Benchmark for full-Heusler DyPd2Pb

### Lattice constant a
| source | value | notes |
|---|---|---|
| expt. | 6.76 Å | powder X-ray diffraction |
| DFT-PBEsol | 6.782 Å | calculated |